First-principles data

With DFT (LDA), we obtain for ZrS2 in P63mc an atomic volume of 21 Å³/atom. Calculations on KRbSn2O3 in R-3m with DFT (LDA) yield an atomic volume of 21 Å³/atom. With DFT-PBEsol, we obtain for Cd4Te3S in P-43m an atomic volume of 32 Å³/atom. Calculations on Na3Cl2Br in C2/m with PET-MAD-S 1.6 (machine-learned potential) yield an atomic volume of 23 Å³/atom. With DFT (LDA), we obtain for ScSbTe3 in P2/m an atomic volume of 30 Å³/atom. With PET-OMat-S (machine-learned potential), we obtain for BaLa2Cl8 in C2/m an atomic volume of 28 Å³/atom. In the lab, Pb (Fm-3m) shows a volume of 30.33 Å³/atom (diffraction). With SCAN, we obtain for elemental lead in Fm-3m an atomic volume of 31 Å³/atom. With MACE-MPA-0 (machine-learned potential), we obtain for Lu2Si3N4O3 in P-42_1m an atomic volume of 12 Å³/atom. With DFT-PBE, we obtain for AlIn5N2As3Sb in P1 an atomic volume of 24 Å³/atom. Calculations on Sn3Si in P3m1 with DFT-PBE yield an atomic volume of 33 Å³/atom. With rev-vdW-DF2, we obtain for GeTiO3 in R-3 an atomic volume of 14 Å³/atom. With PET-OMat-S (machine-learned potential), we obtain for Cs5KTe2H2 in I4/mmm an atomic volume of 41 Å³/atom. With Stillinger-Weber (force field), we obtain for Zn3CdHg2S6 in P1 an atomic volume of 22 Å³/atom. Calculations on In2AlAs2Sb in Imm2 with SevenNet-l3i5+D3(BJ) (machine-learned potential) yield an atomic volume of 29 Å³/atom. With DFT-PBE, we obtain for Mo2WAl in Imm2 an atomic volume of 16 Å³/atom. In the lab, TiB (Pnma) shows a volume of 10.67 Å³/atom (diffraction). With DFT-PBEsol, we obtain for B27-titanium monoboride an atomic volume of 10 Å³/atom. In the lab, FeAl (Pm-3m) shows a volume of 12.32 Å³/atom (diffraction). Calculations on B2 iron monoaluminide with MACE-MPA-0 (machine-learned potential) yield an atomic volume of 12 Å³/atom. With PBE+D3(BJ), we obtain for NbSSe in R3m an atomic volume of 20 Å³/atom. Calculations on RuAl2 in I4/mmm with PET-MAD-S 1.6 (machine-learned potential) yield an atomic volume of 14 Å³/atom. With DFT-PBEsol, we obtain for Ti2CrWC4 in R-3m an atomic volume of 10 Å³/atom. Calculations on MgCdO2 in P4/mmm with revPBE+D3(BJ) yield an atomic volume of 12 Å³/atom. With DFT-PBEsol, we obtain for calcium bromide chloride in P2/m (remark: doubtful: the cell's symmetry or starting geometry may have kept it from a lower structure) an atomic volume of 30 Å³/atom. With DFT-PBEsol, we obtain for Zn2TeS in P-4m2 an atomic volume of 23 Å³/atom. When FeN (F-43m) is measured, the volume is 9.99 Å³/atom (diffraction). Calculations on zinc-blende iron mononitride with revPBE (remark: doubtful) yield an atomic volume of 10 Å³/atom. Experimentally, NiSi (Pnma) has a volume of 12.15 Å³/atom (diffraction). With DFT-r2SCAN, we obtain for nickel monosilicide in Pmmn an atomic volume of 11 Å³/atom. With PET-OMAD-S (machine-learned potential), we obtain for CuPN2 in I-42d an atomic volume of 9 Å³/atom. Calculations on BeFeNiSi in F-43m with DFT-PBEsol yield an atomic volume of 10 Å³/atom. When Sn (I41/amd) is measured, the volume is 27.06 Å³/atom (298 K, diffraction). With DFT-r2SCAN, we obtain for fcc elemental tin an atomic volume of 27 Å³/atom. Experiment gives HfPdSi (Pnma) a volume of 16.05 Å³/atom (diffraction). With DFT-PBEsol, we obtain for HfPdSi in Pnma an atomic volume of 16 Å³/atom. Calculations on SrLaCuBO5 in P4bm with DFT-r2SCAN yield an atomic volume of 13 Å³/atom. With SevenNet-0 (machine-learned potential), we obtain for In2AlP2Sb in I4mm an atomic volume of 24 Å³/atom. With vdW-DF-C09, we obtain for InGaAl2O6 in Cm an atomic volume of 11 Å³/atom.